Calculated properties

PBE+U predicts that FeAu2F8 (space group P2_1/c) has a magnetization M of 0.36 Bohr magnetons per atom.
rev-vdW-DF2 gives Pb4HgSeTe4 (space group R3m) a calculated direct band gap of 0.753 eV.
GGA-PBEsol gives Be3CdS3Se (space group R3m) a hole eff. mass (directional harmonic avg.) of 0.457 m_e, a Voigt–Reuss–Hill shear modulus of 40.81 GPa, a polycrystalline Young's modulus (Hill) of 104.3 GPa, a second-order elastic constant C11 of 132.3 GPa and a second-order elastic constant C12 of 43.88 GPa.
MACE-MPA-0 (machine-learned potential) predicts that Mn2Fe3Co3 (space group Pmm2) (uniaxial [100] strain of +1.2%) has a volume of 11.0 A^3/atom.
HSE gives Y2HfTiO7 (space group Cm) a calculated direct band gap of 6.032 eV.
GGA-PBE gives ordered Mg0.5Zn0.5O (space group R-3m) ((0001) plane strained biaxially by +2%) a volume of 10.2 A^3/atom.
LDA+U gives Sr3VMnO8 (space group R3m) (+3% biaxial strain in the (0001) plane, other dimensions held) a me* of 1.76 m_e.
Experimentally, H4NF (P63mc) has a highest zone-centre phonon of 2876 cm⁻¹ (powder, Raman spectroscopy). r²SCAN gives wurtzite H4NF (remark: without LO-TO splitting) a maximum zone-center phonon frequency (no LO-TO splitting) of 3189 1/cm.
PET-OMat-S+D3(BJ) (machine-learned potential) gives ordered In0.25Ga0.75Se0.625S0.375 (space group P3m1) (at 1.5 GPa) a volume of 23.5 A^3/atom.
GGA-PBE gives CdZn4Se5 (space group I-4m2) a volume of 24.7 A^3/atom.
GGA-PBEsol predicts that Sc2InN3 (space group P-3m1) has a hole eff. mass (directional harmonic avg.) of 0.405 m_e.
In experiments on unstrained BaZrO3 (Pm-3m), the volume is 14.73 Å³/atom (diffraction). CHGNet 0.3.0 (machine-learned potential) gives cubic barium zirconate ((110) plane strained biaxially by +0.8%) a volume of 15.5 A^3/atom.